TiNbSe2Te2 (Pm) was studied in optB88-vdW, where its cell volume per atom equals 26.0 Å3/atom.
L12 Mg₃Sn was studied in PET-MAD-S 1.6 (machine-learned potential), where its cell volume per atom equals 22.1 Å3/atom.
Within LAK, Heusler TiFe₂Sn (+1% biaxial strain parallel to (001)) is found to have a cell volume per atom of 14.2 Å3/atom. In the lab, unstrained TiFe2Sn (Fm-3m) shows a volume of 14.01 Å³/atom (diffraction).
Within SevenNet-0 (machine-learned potential), rocksalt NaH is found to have a cell volume per atom of 14.0 Å3/atom. In the lab, it shows a volume of 14.53 Å³/atom (diffraction).